DD-RSH-CAM predicts that BaZnAsF in P4/nmm has a computed smallest direct gap of 1.475 eV.
mBEEF predicts that ordered LiTe0.5S1.5 in Cc, No. 9 has a computed smallest direct gap of 1.723 eV. Experiment gives LiTe0.5S1.5 (P21/c) a band gap of 1.95 eV (powder, diffuse reflectance).
LMBJ gives ordered Mg0.5Zn0.5O in P-6m2, No. 187 (+2% biaxial strain in the (10-10) plane) a computed smallest direct gap of 3.886 eV. Experiment gives Mg0.5Zn0.5O (alloy, P63mc) a band gap of 4.5 eV (film).
HSE06+D3 predicts that BBrClI in P21/m, No. 11 (at 1 GPa) has a computed smallest direct gap of 4.479 eV.
DFT (PBEsol) predicts that S2TeZn3 in I212121, No. 24 has a computed smallest direct gap of 1.039 eV.
hybrid DFT (HSE06) gives IrPTe in P213, No. 198 (on the lattice of IrAsTe) a computed smallest direct gap of 2.168 eV.
hybrid DFT (HSE06) predicts that Hf2PtS8Sn in C2/m, No. 12 has a computed smallest direct gap of 1.524 eV.
DFT (r2SCAN) predicts that ordered Sc0.25Ga0.25Al0.5N in P3m1, No. 156 (+1% uniaxial strain along [0001]) has a computed smallest direct gap of 3.509 eV.
sX-LDA gives B3P2Sb in P3m1 (-1.5% biaxial strain in the (0001) plane) a computed smallest direct gap of 2.074 eV.
sX-LDA predicts that LiNbO3 in P4mm, No. 99 has a computed smallest direct gap of 4.059 eV. As measured, LiNbO3 (R3c) has a smallest direct gap of 4.3 eV (single crystal, 298 K, direct transition).
DFT (PBEsol) predicts that Na2O6SnTe in R3, No. 146 (+1% uniaxial strain along [0001]) has a computed smallest direct gap of 2.700 eV.
HSE06+D3 predicts that F4Si in I-43m, No. 217 has a computed smallest direct gap of 10.86 eV.
MS-PBEl predicts that BrFRb in I4/mmm, No. 139 (on the lattice of RbIF) has a computed smallest direct gap of 2.760 eV.
hybrid DFT (HSE06) predicts that AsN6PZn4 in Cm, No. 8 (+2% biaxial strain in the (010) plane, other dimensions held) has a computed smallest direct gap of 3.611 eV.
vdW-DF-cx predicts that AlGaI6Sn in R3, No. 146 (+1% uniaxial strain along [1-100]) has a computed smallest direct gap of 2.106 eV.
PBEsol+D3 predicts that Ag3FSe in R3, No. 146 (remark: doubtful: it relaxed to a cell whose proportions differ from the given one's by over 8%) has a computed smallest direct gap of 0.771 eV.